DFT results

tetragonal Ca2HfSe4 (I4/mmm) was studied in HSEsol, where its theoretical energy band gap equals 0.45 eV.

Within rVV10, triclinic C9H11ClN2O (P-1) (at 1.5 GPa) (remark: doubtful: the cell may not be fully relaxed) is found to have an electron band mass of 4.69 m0.

orthorhombic AgCd2AlS4 (Aem2) was studied in r2SCAN, where its electron band mass equals 0.20 m0.

Within PBEsol, tetragonal Fe3AlSiGe (P4mm) is found to have a volume per atom of 11.1 Å3/atom.

FeCoNi (Amm2) was studied in SevenNet-l3i5 (machine-learned potential), where its Voigt–Reuss–Hill shear modulus equals 71.53 GPa, its Hill-averaged Young's modulus equals 183.8 GPa, its Poisson's ratio (Voigt–Reuss–Hill average) equals 0.285, its longitudinal wave speed c_L in a polycrystal equals 5.158 km s⁻¹, its speed of sound (shear waves, polycrystal) equals 2.829 km s⁻¹ and its elastic Debye temperature θ_D equals 425.6 K. In the lab, FeCoNi (alloy, Fm-3m) shows a shear modulus of 65 GPa (isotropic average from single-crystal sound velocities). In the lab, FeCoNi (Fm-3m) shows a Young's modulus of 162 GPa (polycrystal) and a Poisson's ratio of 0.35 (polycrystal).

Within r2SCAN, tetragonal CaRhCoP2 (I-4m2) (at 16 GPa) is found to have a volume per atom of 13.5 Å3/atom.

L12 VCo3 (+2% biaxial strain in the (111) plane) was studied in MEAM (force field), where its volume per atom equals 11.4 Å3/atom. Experiment gives unstrained VCo3 (P6/mmm) a volume of 11.21 Å³/atom (diffraction).

Within TPSS, hexagonal ZrWN2 (P-6) is found to have a density of electronic states g(E) within roughly 0.4 eV on either side of the Fermi level of 0.174 states/eV per atom.

monoclinic PbGe3SSe3 (Cm) was studied in HISS, where its theoretical minimum vertical band gap equals 1.111 eV.

Within PET-OMAD-S (machine-learned potential), Ta5In3 (Cmmm) is found to have a B_0 of 159 GPa.

CuRhAl4 (Cmmm) was studied in WC, where its density of electronic states g(E) within roughly 0.2 eV on either side of the Fermi level equals 0.117 states/eV per atom.

tetragonal AlB4N5 (I-4m2) (-1% biaxial strain in the (100) plane) was studied in PBEsol, where its volume per atom equals 6.6 Å3/atom.